Q: What does DFT-r2SCAN give for MgSc$_2$O$_4$ [Fd$\bar{3}$m]?
A: The average volume per atom is 11.9 Å3/atom.

When TlBS2 (R-3m) is measured, the volume is 20.49 Å³/atom (diffraction).
Q: What does DFT-r2SCAN give for TlBS2 [R-3m]?
A: The average volume per atom is 21.4 Å3/atom.

Task: estimate the DFT-HSE06 result for wurtzite BeTe.
Answer: average volume per atom 22.3 Å3/atom

In the lab, TiRh3 (Pm-3m) shows a volume of 13.96 Å³/atom (diffraction).
Q: What does DFT-r2SCAN give for L12 TiRh$_3$?
A: The average volume per atom is 13.9 Å3/atom.

Q: What does DFT-r2SCAN give for La2MgSb4 [P-4m2]?
A: The average volume per atom is 31.0 Å3/atom.

Q: What does DFT-r2SCAN give for BaSr$_3$Zr$_4$O$_{12}$ [Pm]?
A: The average volume per atom is 14.2 Å3/atom.

Task: estimate the r²SCAN+U result for Ca$_4$Fe$_9$O$_{17}$ [P1].
Answer: average volume per atom 11.9 Å3/atom

Q: What does DFT-r2SCAN give for Ge$_3$As$_2$P [C2/m]?
A: The average volume per atom is 24.1 Å3/atom.

As measured, Ba3AlP3 (Cmce) has a volume of 30.23 Å³/atom (200 K, diffraction).
Q: What does r²SCAN+rVV10 give for Ba$_3$AlP$_3$ [Cmce]?
A: The average volume per atom is 30.2 Å3/atom.

Experiment gives LaNbO4 (C2/c) a volume of 13.85 Å³/atom (diffraction).
Task: estimate the DFT-HSE06 result for scheelite LaNbO$_4$.
Answer: average volume per atom 14.1 Å3/atom

Task: estimate the optB86b-vdW result for La2NBr2F [Ibam].
Answer: average volume per atom 21.7 Å3/atom

Task: estimate the r²SCAN+rVV10 result for Y6In2O [Fm-3m].
Answer: average volume per atom 25.0 Å3/atom

Q: What does DFT-r2SCAN give for AgZnGaS$_3$ [Cm]?
A: The average volume per atom is 20.9 Å3/atom.

Task: estimate the HSE06+D3 result for AgCuZnGeTe$_4$ [I$\bar{4}$].
Answer: average volume per atom 27.6 Å3/atom

Task: estimate the DFT-r2SCAN result for Y$_3$ZrPd$_{12}$ [P4/mmm].
Answer: average volume per atom 16.9 Å3/atom

In the lab, Bi3Se4 (R-3m) shows a volume of 29.67 Å³/atom (diffraction).
Task: estimate the optB88-vdW result for Bi$_3$Se$_4$ [R$\bar{3}$m].
Answer: average volume per atom 29.7 Å3/atom

Q: What does DFT-r2SCAN give for Ti$_2$MoIn [P4/mmm]?
A: The average volume per atom is 17.4 Å3/atom.

Task: estimate the r²SCAN+rVV10 result for Na2Mg3F8 [Cmcm].
Answer: average volume per atom 11.4 Å3/atom

Q: What does r²SCAN+rVV10 give for Ca3MgTe4 [Cmmm]?
A: The average volume per atom is 30.6 Å3/atom.

Task: estimate the r²SCAN+U result for Mg₂MnWO₆ [R3].
Answer: average volume per atom 10.9 Å3/atom

Task: estimate the DFT-r2SCAN result for In$_2$SiO$_5$ [I4$_1$/amd].
Answer: average volume per atom 13.1 Å3/atom

Task: estimate the DFT-r2SCAN result for MnAl$_3$ [I4/mmm].
Answer: average volume per atom 14.3 Å3/atom

When Y5Ge4 (Pnma) is measured, the volume is 24.04 Å³/atom (298 K, diffraction).
Q: What does DFT-r2SCAN give for Y$_5$Ge$_4$ [Cmce]?
A: The average volume per atom is 24.4 Å3/atom.

Task: estimate the r²SCAN+U result for LiCr$_2$Mo$_3$O$_{12}$ [P$\bar{1}$].
Answer: average volume per atom 13.7 Å3/atom